MgTi2O2(PO4)2 in Fdd2 / DFT (r2SCAN) / r2SCAN gap without the coupling 3.45 eV [experiment: MgTi2O2(PO4)2 (P21/c): band gap 3.37 eV (powder, diffuse reflectance)]
KLiPbCl4 in P21/m, no. 11 / DFT (r2SCAN) / r2SCAN gap without the coupling 4.32 eV
K2Ca2SbP in P4mm, no. 99 / DFT (r2SCAN) / r2SCAN gap without the coupling 1.98 eV
YTaO2(TeO3)2 in Cmce, no. 64 / DFT (r2SCAN) / r2SCAN gap without the coupling 3.24 eV
Li2AgRhBr6 in R3 / DFT (r2SCAN) / r2SCAN gap without the coupling 1.50 eV
K5RhO4F2 in Amm2, no. 38 / DFT (r2SCAN) / r2SCAN gap without the coupling 1.19 eV
Ag2TeS in Cm / DFT (r2SCAN) / r2SCAN gap without the coupling 0.20 eV
LiPaBr6 in C2/m, no. 12 / DFT (r2SCAN) / r2SCAN gap without the coupling 2.16 eV
Ge2S5 in P-1, no. 2 / DFT (r2SCAN) / r2SCAN gap without the coupling 2.21 eV
KPbAsCl6 in P312 / DFT (r2SCAN) / r2SCAN gap without the coupling 3.33 eV
FrNa5As2 in Immm, no. 71 / DFT (r2SCAN) / r2SCAN gap without the coupling 0.20 eV
cesium closo-dodecaborate in Fm-3, no. 202 / DFT (r2SCAN) / r2SCAN gap without the coupling 5.92 eV
SrCaCdBr6 in P-31c, no. 163 / DFT (r2SCAN) / r2SCAN gap without the coupling 4.08 eV
C12H14Br2N2PdS in P-1, no. 2 / DFT (r2SCAN) / r2SCAN gap without the coupling 2.57 eV
SnP2N4 in Cmm2, no. 35 / DFT (r2SCAN) / r2SCAN gap without the coupling 3.30 eV
CsCu2F7 in C2/c / DFT (r2SCAN) / r2SCAN gap without the coupling 1.17 eV
Ba8As3PCl4 in R-3m, no. 166 / DFT (r2SCAN) / r2SCAN gap without the coupling 1.32 eV
LaYBr6 in C2/m, no. 12 / DFT (r2SCAN) / r2SCAN gap without the coupling 3.85 eV
RbSnAs in P63mc, no. 186 / DFT (r2SCAN) / r2SCAN gap without the coupling 0.61 eV
Ca3GeTe4 in Pmn21, no. 31 / DFT (r2SCAN) / r2SCAN gap without the coupling 1.77 eV
Rb2HgTe in Fm-3m, no. 225 / DFT (r2SCAN) / r2SCAN gap without the coupling 2.36 eV
C9H16N2O3 in P-1 / DFT (r2SCAN) / r2SCAN gap without the coupling 4.36 eV
Ba4RuRe2O12 in R-3m, no. 166 / DFT (r2SCAN) / r2SCAN gap without the coupling 0.54 eV
stannite copper zinc silicon selenide / DFT (r2SCAN) / r2SCAN gap without the coupling 0.80 eV [experiment: Cu2ZnSiSe4 (wurtz-stannite, Pmn21): band gap 2.15 eV (indirect, E perpendicular to c, extrapolated to 0 K)]
Rb4Y3InO8 in R-3m, no. 166 / DFT (r2SCAN) / r2SCAN gap without the coupling 3.47 eV
BiCd2PaO6 in R3, no. 146 / DFT (r2SCAN) / r2SCAN gap without the coupling 2.71 eV
Rb4Sn3Cl10 in I4/mmm, no. 139 / DFT (r2SCAN) / r2SCAN gap without the coupling 1.17 eV
Bi2Se2S in Immm, no. 71 / DFT (r2SCAN) / r2SCAN gap without the coupling 0.63 eV
Mg3Ge2O5(OH)4 in P31m, no. 157 / DFT (r2SCAN) / r2SCAN gap without the coupling 3.60 eV
LiIn2PaSe4 in P2/m, no. 10 / DFT (r2SCAN) / r2SCAN gap without the coupling 0.42 eV
ZnHfF6 in Fm-3m, no. 225 / DFT (r2SCAN) / r2SCAN gap without the coupling 6.89 eV
Rb3LiCe2S6 in C2/m / DFT (r2SCAN) / r2SCAN gap without the coupling 1.52 eV